Q: What does PBEsol give for Ga2AlP2As (P3m1)?
A: The reciprocal of the direction-averaged inverse hole effective mass is 0.186 m0.

Task: estimate the GFN1-xTB (tight binding) result for Sn (P6$_3$/mmc) (remark: without LO-TO splitting).
Answer: ω$_{max}$(Γ) 221 cm^-1
As measured, Sn (beta-Sn, body-centred tetragonal, I41/amd) has a highest zone-centre phonon of 125.1 cm⁻¹ (300 K, Raman scattering).

Q: What does PBEsol give for Ag$_5$Ti$_2$F$_{13}$ (C2/m)?
A: The average volume per atom is 13.4 Å³ per atom.

Q: What does HSE06@PBE give for Sn3GeO4 (Cm) (at 1.5 GPa)?
A: The theoretical band gap is 1.96 eV.

Task: estimate the r2SCAN result for TaNb2VC2 (Cm) (+2.4% uniaxial strain along [100]).
Answer: lattice parameter along the a axis 11.30 angstrom, cell parameter along the b axis 3.059 angstrom, c lattice constant 5.326 angstrom, mass density 9.130 g/cm^3, average nearest-neighbor distance ⟨d$_{NN}$⟩ 2.126 angstrom and shortest Ta–neighbor distance in the first coordination shell 2.156 angstrom

Q: What does r2SCAN give for Sn$_2$CGe (P3m1) (-1% uniaxial strain along [0001])?
A: The electronic DOS in a window of about ±0.2 eV centered on the Fermi energy is 0.165 states/eV per atom and the average electron speed at the Fermi level is 3.947 10⁵ m/s.

Q: What does LDA give for LuGa$_2$AlS$_6$ (R3)?
A: The reciprocal of the direction-averaged inverse hole effective mass is 0.907 m0.

Q: What does optB88-vdW give for K$_3$As (Fm$\bar{3}$m)?
A: The lowest optical phonon frequency at Γ (imaginary shown as negative) is 72.59 cm^-1.

Task: estimate the r2SCAN result for WCo$_3$PtNi$_3$ (P$\bar{4}$m2) (-1% uniaxial strain along [110]).
Answer: net spin moment 0.58 μB/atom

Task: estimate the optB88-vdW result for ordered Si$_{0.5}$Ge$_{0.5}$ (Cm).
Answer: average volume per atom 21.9 Å³ per atom

Task: estimate the WC result for tetragonal GeBiSbTe4 (I-4m2).
Answer: average volume per atom 32.2 Å³ per atom

Q: What does PBE give for ordered Sn$_{0.25}$Si$_{0.75}$O$_2$ (Immm)?
A: The average volume per atom is 9.2 Å³ per atom.

Task: estimate the PBE+D3(BJ) result for Zr2SeTe3 (P3m1) (on the lattice of Mo2SeTe3).
Answer: electronic DOS in a window of about ±0.2 eV centered on the Fermi energy 0.874 states/eV per atom, elastic stiffness c11 28.26 GPa, elastic stiffness c12 74.66 GPa, elastic stiffness c13 70.30 GPa, elastic stiffness c33 140.5 GPa and elastic stiffness c44 22.62 GPa

Q: What does PET-OMat-S (machine-learned potential) give for MnMo (Pm$\bar{3}$m)?
A: The shear modulus (VRH average) is 51.53 GPa, the E$_{VRH}$ is 142.2 GPa, the elastic stiffness c11 is 239.9 GPa, the elastic stiffness c12 is 176.4 GPa, the elastic stiffness c44 is 71.35 GPa and the Poisson's ratio (Voigt–Reuss–Hill average) is 0.380.

Q: What does PET-MAD-S 1.6 (machine-learned potential) give for Al$_5$GaAs$_6$ (P31m)?
A: The average volume per atom is 22.9 Å³ per atom.

Q: What does r2SCAN give for Hf$_2$N$_2$O (C2/c) (-3% biaxial strain in the (001) plane)?
A: The effective mass of electrons is 0.74 m0.

Task: estimate the GFN1-xTB (tight binding) result for famatinite-type Ga$_{0.75}$Al$_{0.25}$As.
Answer: lowest optical phonon frequency at Γ (imaginary shown as negative) 58.78 cm^-1

Task: estimate the PET-OMAD-S (machine-learned potential) result for γ-Nb$_4$N$_3$ (I4/mmm) (-2.4% biaxial strain in the (001) plane).
Answer: average volume per atom 11.3 Å³ per atom

Task: estimate the PBEsol result for TiVGe2Si2 (F222).
Answer: average volume per atom 14.0 Å³ per atom

Task: estimate the PBE result for HgPbO$_3$ (R32) (on the lattice of HgGeO3) (remark: doubtful).
Answer: electronic DOS in a window of about ±0.2 eV centered on the Fermi energy 0.101 states/eV per atom

Task: estimate the HSE06@PBE result for Cs$_2$SnBr$_3$I$_3$ (Fmm2).
Answer: theoretical minimum direct energy gap 1.333 eV
Measurements on Cs2SnBr3I3 (cubic, Fm-3m) find a band gap of 1.43 eV.

Task: estimate the PBE0@PBE result for Pb4SSe3 (Pmm2).
Answer: theoretical minimum direct energy gap 1.870 eV

Task: estimate the HSE06 result for CsRbSr$_2$I$_6$ (P4/mmm) (at 4 GPa).
Answer: theoretical minimum direct energy gap 4.891 eV

Q: What does PBE give for CsBrF (I4/mmm) (+1.5% biaxial strain in the (001) plane)?
A: The average volume per atom is 31.2 Å³ per atom.

Task: estimate the PET-OMAD-S (machine-learned potential) result for LaH$_2$F (P6/mmm).
Answer: average volume per atom 17.1 Å³ per atom

Task: estimate the PBE result for CaMnO3 (I4/mcm) (remark: doubtful: it includes the strain energy of another functional's geometry).
Answer: formation energy per atom -2.31 eV per atom
As measured, CaMnO3 (Pnma) has a formation enthalpy of -1238 kJ/mol (powder).

Q: What does MACE-MPA-0 (machine-learned potential) give for La$_2$MnTiS$_6$ (Fm$\bar{3}$m)?
A: The lowest optical phonon frequency at Γ (imaginary shown as negative) is -151.8 cm^-1.

Task: estimate the PET-MAD-S 1.6 (machine-learned potential) result for LiNa5S6 (Amm2).
Answer: lowest optical phonon frequency at Γ (imaginary shown as negative) 30.55 cm^-1

Task: estimate the PBEsol result for Zn$_3$InAlO$_6$ (R3m) (at 7.5 GPa).
Answer: ΔV/V$_0$ -4.699 %

Task: estimate the PET-OMAD-S (machine-learned potential) result for W$_6$ZnSiTe$_6$ (P$\bar{6}$) (remark: without LO-TO splitting).
Answer: ω$_{max}$(Γ) 209 cm^-1

Task: estimate the PBEsol+D3(BJ) result for AsAlO3 (R3m).
Answer: lowest optical phonon frequency at Γ (imaginary shown as negative) 260.5 cm^-1

Q: What does MS2 give for InOBr (Pmmn) (+4.5% uniaxial strain along [010])?
A: The theoretical minimum direct energy gap is 2.362 eV.